Q: What does SevenNet-l3i5 (machine-learned potential) give for GaGeBi2 (space group No. 225)?
A: The lowest optical phonon frequency at Γ (imaginary shown as negative) is 37.35 cm-1.

Task: estimate the DFT (r2SCAN) result for Sr2Y2CuAgO8 (space group No. 38).
Answer: formation energy per atom -2.32 eV/atom

Q: What does DFT (PBEsol) give for Ta2GaC MAX phase (space group P63/mmc) (+2% biaxial strain in the (0001) plane, other dimensions held)?
A: The N(E) within ~0.2 eV of E_F is 0.410 states/eV per atom, the E_strain is 14.93 meV per atom and the average in-plane stress (σ_xx + σ_yy)/2 (tensile > 0) is 8.414 GPa.

Q: What does r²SCAN+D3(BJ) give for C16H11BrO (space group No. 14) (at 0.5 gigapascals)?
A: The reciprocal of the direction-averaged inverse hole effective mass is 3.972 m₀.

Task: estimate the WC result for CdSiF6 (space group R-3).
Answer: compression modulus 25 GPa

Task: estimate the DFT (r2SCAN) result for Fe2Ni7 (space group P-62m) (-1.2% biaxial strain in the (10-10) plane).
Answer: computed energy band gap 0.00 eV

Q: What does WC give for ordered AgTlS1.5Te0.25Se0.25 (space group No. 1) (+3.6% [001] uniaxial strain, lateral dimensions fixed) (remark: doubtful: the gap is so narrow that the bands may be crossed or inverted)?
A: The computed energy band gap is 0.02 eV.

Task: estimate the DFT (r2SCAN) result for Co3AsO8 (space group R-3m) (at 5 GPa).
Answer: relative change in volume ΔV/V_0 -3.590 %

Task: estimate the PET-OMAD-S (machine-learned potential) result for LuPdAl (space group Pnma) (-3% uniaxial strain along [001]).
Answer: volume 18.4 A^3/atom

Q: What does DFT (PBEsol) give for Ta5VPt2 (space group No. 115) (ferromagnetic configuration)?
A: The N(E) within ~0.4 eV of E_F is 1.028 states/eV per atom, the spin polarisation in the vicinity of the Fermi level is 4.56 % and the largest single-site spin moment (m_max) is 0.434 Bohr magnetons.

Task: estimate the PET-MAD-S 1.6 (machine-learned potential) result for Mo2ZnO4 (space group No. 227) (uniaxial [110] strain of +0.75%).
Answer: volume 11.1 A^3/atom

Q: What does DFT (PBEsol) give for Pt3Fe2Co (space group No. 25)?
A: The computed energy band gap is 0.00 eV.

Q: What does hybrid DFT (HSE06) give for Ti2MoSn (space group No. 131) (remark: doubtful: it includes the strain energy of another functional's geometry)?
A: The formation energy per atom is -0.18 eV/atom.

Task: estimate the r²SCAN+D3(BJ) result for ordered WSe1.25S0.75 (space group No. 8) (uniaxial [010] strain of -0.75%).
Answer: d_max from S to its first coordination shell 2.407 Å and average strain perpendicular to the loading direction 0.140 %

Task: estimate the MACE-MPA-0 (machine-learned potential) result for ordered CdSn0.5Ge0.5P1.5As0.5 (space group No. 8).
Answer: energy relative to the P1 ordering 18.96 meV per atom

Task: estimate the DFT (LDA) result for Sr2RhCoSi2 (space group No. 115) (under biaxial strain of +1.2% in the (001) plane).
Answer: N(E) within ~0.2 eV of E_F 0.559 states/eV per atom

Q: What does MACE-MPA-0 (machine-learned potential) give for Ba4ZnAg2Al (space group No. 8) (remark: doubtful: it relaxed to a cell whose proportions differ from the given one's by over 8%)?
A: The Hill-averaged shear modulus G_H is 8.01 GPa, the Young's modulus (Voigt–Reuss–Hill average) is 21.02 GPa, the maximum zone-centre phonon frequency ω_max of the modelled cell is 196.5 cm-1, the relative energy vs. the Pmm2 ordering with 50% heteroatomic pairs is 1.931 meV per atom, the Poisson's ratio from the Hill-averaged bulk and shear moduli is 0.313 and the polycrystalline P-wave velocity is 2.462 km/s.

Q: What does DFT (LDA) give for La2ScO2 (space group No. 139) (remark: doubtful: it relaxed to a cell whose proportions differ from the given one's by over 8%)?
A: The formation energy per atom is -2.14 eV/atom.

Q: What does PET-OMAD-S (machine-learned potential) give for K2TeI2Br2 (space group Fmmm)?
A: The volume is 37.4 A^3/atom.

As measured, unstrained Ti4AlN3 (P63/mmc) has a volume of 11.33 Å³/atom (diffraction).
Q: What does GFN1-xTB (tight binding) give for Ti4AlN3 (space group No. 194) (under biaxial strain of -2.4% in the (0001) plane)?
A: The volume is 10.0 A^3/atom.

Task: estimate the hybrid DFT (HSE06) result for Mn6GaGe (space group No. 123) (under biaxial strain of +2% in the (100) plane) (remark: doubtful).
Answer: volume 16.7 A^3/atom

Q: What does hybrid DFT (HSE06) give for CaAlBSnO6 (space group No. 146)?
A: The computed energy band gap is 4.73 eV.

Q: What does SevenNet-l3i5 (machine-learned potential) give for Pd7Al (space group No. 139)?
A: The elastic constant C44 is 73.75 GPa, the Poisson's ratio from the Hill-averaged bulk and shear moduli is 0.376, the polycrystalline P-wave velocity is 4.796 km/s, the S-wave velocity of the polycrystalline material is 2.138 km/s and the Θ_D (elastic) is 289.9 K.

Q: What does MACE-MPA-0 (machine-learned potential) give for Zr2FeRh (space group No. 225)?
A: The volume is 17.3 A^3/atom.